TaSi₄C₅ [P3m1], biaxially strained by -1.5% in the (0001) plane / PET-OMat-S (machine-learned potential) / cell volume per atom 11 Å3/atom
AgCrSeTe [R3m] / SevenNet-0 (machine-learned potential) / stiffness matrix element C44 2.58 GPa
WMo₃SeTe₇ [P3m1] / rev-vdW-DF2 / cell parameter a 3.505 Å / lattice constant c 27.89 Å / density ρ 8.079 g/cm3 / average nearest-neighbor distance 2.703 Å / min. W–1NN distance 2.731 Å / maximum first-shell bond length around tungsten 2.733 Å
iron aluminum hydride Fe₃AlH [Pm-3m], FM state / DFT (PBE) (remark: doubtful: it includes the strain energy of another functional's geometry) / E_form -0.2 eV/atom
CsCl-type CaCd / PW91 / cell volume per atom 28 Å3/atom
Bi₂O₂Se [I4/mmm], biaxially strained by +2.4% in the (110) plane / DFT (PBEsol) / theoretical minimum direct energy gap 1.190 eV
Pb2InNbO6 [P4/mmm] / HSE06@PBE / theoretical minimum direct energy gap 3.277 eV
CoSbS [P213], -1.5% uniaxial strain along [001], other dimensions held / DFT (LDA) (remark: doubtful) / hole effective mass (harmonic mean over directions) 0.527 mₑ
Ni2Cu3Al2 [R3m] / PET-OMat-S (machine-learned potential) / lowest optical-branch frequency at the BZ center (negative for an imaginary mode) 58.93 cm-1
AlB₃N₄ [Imm2] / PBE+D3(BJ) / cell parameter a 2.639 Å / unit-cell parameter b 12.72 Å / lattice constant c 4.708 Å / density ρ 2.425 g/cm3 / average nearest-neighbor distance 1.500 Å / min. B–1NN distance 1.367 Å
cerussite (PbCO3) [Pnma] / GLLB-SC / hole effective mass (harmonic mean over directions) 1.496 mₑ
indium gallium sulfide In₃GaS₆ [R3] / PET-OMAD-S+D3(BJ) (machine-learned potential) (remark: without LO-TO splitting) / top zone-centre optical mode 360 cm-1
lithium titanium oxide Li₈TiO₆ [R-3] / DFT (PBE) / theoretical minimum direct energy gap 3.452 eV
HfN [P63/mmc], started as NiAs type / RPBE (remark: doubtful: it includes the strain energy of another functional's geometry) / total energy with respect to the P63/mmc structure 322.0 meV per atom
Mg₂CdGe₃O₆ [Cm] / rSCAN / theoretical minimum direct energy gap 1.718 eV
intermetallic FePtPdNi [Pmmm], biaxially strained by -1.5% in the (010) plane / DFT (PBEsol) / cell volume per atom 13 Å3/atom
ScAlO3 [R32] / PET-OMat-S (machine-learned potential) / cell volume per atom 10 Å3/atom; vs lab value: ScAlO3 (Pnma): volume = 9.30 Å³/atom (293 K, diffraction)
ferroelectric LiNbO3 [R3c], -3% uniaxial strain along [1-100], other dimensions held / DFT (r2SCAN) (remark: doubtful) / average electron effective mass 1.14 mₑ
cadmium zinc telluride CdZnTe₂ [P3m1] / PBE0 / theoretical band gap Eg 2.2 eV
Cd₂Zn₂S₃Se [P3m1], +1.2% uniaxial deformation along [1-100] / PBE+D3(BJ) / hole effective mass (harmonic mean over directions) 0.403 mₑ / strain energy Es 0.591 meV per atom / applied uniaxial stress (σ > 0 for tension) 0.639 GPa
GeSi₅N₈ [I-4], biaxially strained by -1% in the (110) plane / DFT (PBEsol) / strain energy Es 3.451 meV per atom / average in-plane stress (tensile positive) -5.479 GPa
In5AlPSb5 [Cm], -1% uniaxial strain along [100] / MACE-MPA-0 (machine-learned potential) / strain energy Es 0.349 meV per atom / applied uniaxial stress (σ > 0 for tension) -0.329 GPa
hafnium zirconium oxide HfZrO₄ [Pc] / DFT (PBE) / theoretical band gap Eg 3.9 eV
Nb₂SSe₂Te [P3m1], (0001) biaxial strain, ε∥ = +1%, ε⊥ = 0 / PBE+D3(BJ) / average nearest-neighbor distance 2.587 Å / min. Nb–1NN distance 2.451 Å / maximum first-shell bond length around niobium 2.608 Å